First-principles data

When tetragonal AlHg2AgS4 (space group #121) is calculated with r2SCAN meta-GGA (remark: without LO-TO splitting), the ω_max(Γ) is 423 cm⁻¹. We ran r2SCAN+rVV10 on K3MoO(SH)S3 (space group Pmn21) (remark: without LO-TO splitting) and found that its ω_max(Γ) is 2630 cm⁻¹. When cubic Mo4AlS8 (space group #216) is calculated with r2SCAN meta-GGA (remark: without LO-TO splitting), the ω_max(Γ) is 472 cm⁻¹. We ran r2SCAN+rVV10 on orthorhombic Pb6MoO12B2 (space group #63) (remark: without LO-TO splitting) and found that its ω_max(Γ) is 1309 cm⁻¹. When ZnAlON (space group Pmc21) is calculated with r2SCAN meta-GGA (remark: without LO-TO splitting), the ω_max(Γ) is 779 cm⁻¹. We ran r2SCAN+rVV10 on tetragonal AlInZnTe4 (space group #82) (remark: without LO-TO splitting) and found that its ω_max(Γ) is 316 cm⁻¹. When tetragonal Ba9Ge4O (space group #87) is calculated with r2SCAN meta-GGA (remark: without LO-TO splitting), the ω_max(Γ) is 224 cm⁻¹. When rhombohedral Mn2Y3Sb3O14 (space group #166) is calculated with r2SCAN+U (remark: has imaginary modes; without LO-TO splitting), the ω_max(Γ) is 804 cm⁻¹. In the lab, AgVO3 (C2/c) shows a highest zone-centre phonon of 930 cm⁻¹ (powder, ATR-FTIR). When alpha-silver metavanadate (space group #15) is calculated with r2SCAN meta-GGA (remark: without LO-TO splitting), the ω_max(Γ) is 911 cm⁻¹. When tetragonal holmium chromate (HoCrO4) (space group #98) is calculated with r2SCAN+U (remark: without LO-TO splitting), the ω_max(Γ) is 902 cm⁻¹. When tetragonal RuNb (space group #123) is calculated with r2SCAN meta-GGA (remark: has imaginary modes; without LO-TO splitting), the ω_max(Γ) is 154 cm⁻¹. When orthorhombic calcium chlorite (Ca(ClO2)2) (space group #68) is calculated with r2SCAN+rVV10 (remark: without LO-TO splitting), the ω_max(Γ) is 854 cm⁻¹. We ran r2SCAN+U on monoclinic VAs2O7 (space group #4) (remark: without LO-TO splitting) and found that its ω_max(Γ) is 982 cm⁻¹. When tetragonal Mn2Ca3O6 (space group #139) is calculated with r2SCAN+U (remark: has imaginary modes; without LO-TO splitting), the ω_max(Γ) is 644 cm⁻¹. When ErAgPb (space group P-62m) is calculated with r2SCAN meta-GGA (remark: without LO-TO splitting), the ω_max(Γ) is 138 cm⁻¹. When orthorhombic Al2Ca5P6 (space group #55) is calculated with r2SCAN meta-GGA (remark: without LO-TO splitting), the ω_max(Γ) is 448 cm⁻¹. When monoclinic V2HfBa3O9 (space group #5) is calculated with r2SCAN+U (remark: without LO-TO splitting), the ω_max(Γ) is 777 cm⁻¹. When tetragonal cesium hexatantalate (Cs8Ta6O19) (space group #87) is calculated with r2SCAN meta-GGA (remark: without LO-TO splitting), the ω_max(Γ) is 849 cm⁻¹. We ran r2SCAN+rVV10 on rhombohedral LaKTe2 (space group #166) (remark: without LO-TO splitting) and found that its ω_max(Γ) is 150 cm⁻¹. We ran r2SCAN meta-GGA on monoclinic Mo2YSbO9 (space group #15) (remark: without LO-TO splitting) and found that its ω_max(Γ) is 995 cm⁻¹. We ran r2SCAN meta-GGA on rhombohedral Ru3Nb2Si2 (space group #160) (remark: without LO-TO splitting) and found that its ω_max(Γ) is 325 cm⁻¹. We ran r2SCAN+U on SrNi2TeO6 (space group R3) (remark: without LO-TO splitting) and found that its ω_max(Γ) is 711 cm⁻¹. When monoclinic ordered K1.5Na0.5MoO4 (space group #15) is calculated with r2SCAN meta-GGA (remark: without LO-TO splitting), the ω_max(Γ) is 937 cm⁻¹. We ran r2SCAN meta-GGA on trigonal Al4Ga2O9 (space group #165) (remark: without LO-TO splitting) and found that its ω_max(Γ) is 819 cm⁻¹.